When fcc elemental rhodium is calculated with r2SCAN, the cell length a is 3.805 Å, the calculated density is 12.41 g/cc, the ⟨dNN⟩ is 2.690 Å, the minimum first-shell distance around Rh is 2.690 Å and the longest Rh–X distance (X = first-shell neighbor) is 2.690 Å. Measurements on Rh (Fm-3m) find a = 3.803 Å (fcc) and a density of 12.4 g/cm³ (fcc, 293 K). We ran PBE on ordered Zr0.5Ti0.5O2 (No. 115) (under 2 GPa pressure) and found that its cell length a is 3.504 Å, its unit cell dimension c is 5.238 Å, its calculated density is 5.243 g/cc, its ⟨dNN⟩ is 1.988 Å, its minimum first-shell distance around Ti is 1.959 Å and its longest Ti–X distance (X = first-shell neighbor) is 1.959 Å. As measured, Zr0.5Ti0.5O2 (orthorhombic, Pbcn) at ambient pressure has a density of 5.15 g/cm³ (theoretical density from unit cell). When chalcopyrite magnesium silicon nitride (-2.25% strain applied along the [110] axis) is calculated with PBE, the cell length a is 4.564 Å, the unit cell dimension c is 8.229 Å, the calculated density is 3.116 g/cc, the ⟨dNN⟩ is 1.841 Å, the minimum first-shell distance around N is 1.759 Å and the longest N–X distance (X = first-shell neighbor) is 1.762 Å. Experimentally, unstrained MgSiN2 (Pna21) has a density of 3.12 g/cm³ (X-ray density, X-ray powder diffraction). We ran r2SCAN on TaNb2N3 (P21/m) (-1% uniaxial strain along [001]) and found that its cell length a is 5.519 Å, its unit-cell parameter b is 3.075 Å, its unit cell dimension c is 7.580 Å, its calculated density is 10.56 g/cc, its ⟨dNN⟩ is 2.186 Å and its minimum first-shell distance around N is 2.163 Å. When lead cadmium tin telluride (PbCdSnTe4) (No. 160) (-1.5% strain applied along the [0001] axis) is calculated with rev-vdW-DF2, the cell length a is 4.449 Å, the unit cell dimension c is 38.42 Å, the calculated density is 7.177 g/cc, the ⟨dNN⟩ is 3.062 Å, the minimum first-shell distance around Pb is 3.202 Å and the longest Pb–X distance (X = first-shell neighbor) is 3.223 Å. We ran PBEsol on GaAlNP (No. 156) ((0001) biaxial strain, ε = +1%) and found that its cell length a is 3.492 Å, its unit cell dimension c is 5.776 Å, its calculated density is 3.858 g/cc, its ⟨dNN⟩ is 2.064 Å, its minimum first-shell distance around P is 2.245 Å and its longest P–X distance (X = first-shell neighbor) is 2.382 Å. We ran PBEsol on ordered Sn0.25Ge0.375Si0.375 (No. 156) (under 8 GPa pressure) and found that its cell length a is 3.944 Å, its unit cell dimension c is 13.10 Å, its calculated density is 5.080 g/cc, its ⟨dNN⟩ is 2.404 Å, its minimum first-shell distance around Si is 2.338 Å and its longest Si–X distance (X = first-shell neighbor) is 2.520 Å. When BaSrCuO3 (Imm2) (-2% biaxial strain in the (001) plane) is calculated with PBE, the cell length a is 3.640 Å, the unit-cell parameter b is 4.015 Å, the unit cell dimension c is 13.15 Å, the calculated density is 5.813 g/cc, the ⟨dNN⟩ is 2.193 Å and the minimum first-shell distance around O is 1.953 Å.